Computed values

hexagonal indium(III) nitride, under uniaxial strain of +1.2% in the [11-20] direction | GFN1-xTB (tight binding) | atomic volume: 17.5 Å^3/atom [experiment: unstrained InN (P63mc): volume = 15.39 Å³/atom (diffraction)]
NbRu2Al (space group P4/mmm) | r2SCAN meta-GGA | mean density of states in a window of roughly ±0.2 eV centred on EF: 0.269 states/eV per atom | average vF: 4.785 10⁵ m/s
BaSb2O6 (space group P-31m) | PET-OMat-S (machine-learned potential) | atomic volume: 16.4 Å^3/atom [experiment: volume = 15.59 Å³/atom (294 K, diffraction)]
stishovite (silicon dioxide) (space group P42/mnm, tetragonal), P = 8 GPa | DFT (PBEsol) (remark: without LO-TO splitting) | maximum zone-center phonon frequency (no LO-TO splitting): 960 1/cm [experiment: SiO2 (rutile (stishovite), P42/mnm) at ambient pressure: highest zone-centre phonon = 967 cm⁻¹ (Raman scattering)]
hcp magnesium metal (space group P63/mmc, hexagonal) | PET-OMAD-S (machine-learned potential) | elastic constant C44: 18.29 GPa | maximum zone-centre vibrational frequency of the computational cell: 250.6 1/cm | Poisson's ratio (Hill): 0.266 | polycrystalline longitudinal sound velocity: 5.854 km/s | vt (polycrystal): 3.303 km/s | elastic Debye temperature θD: 388.0 K [experiment: C44 = 16.4 GPa (hcp, single crystal, 300 K), Poisson's ratio = 0.29 (hcp, polycrystal), longitudinal speed of sound = 5.77 km/s (ultrasonic), transverse speed of sound = 3.15 km/s (ultrasonic), Debye temperature = 330 K (hexagonal)]
tetragonal RhCuAl2 (space group P4/mmm, tetragonal) | r2SCAN meta-GGA | enthalpy of formation: -0.70 eV/atom
ScInN2 (space group P4/mmm), at 6 GPa | DFT (PBEsol) | computed electronic band gap: 0.66 eV
trigonal IrCuAl (space group P3m1, trigonal) | DFT (PBEsol) | bulk elastic modulus: 196 GPa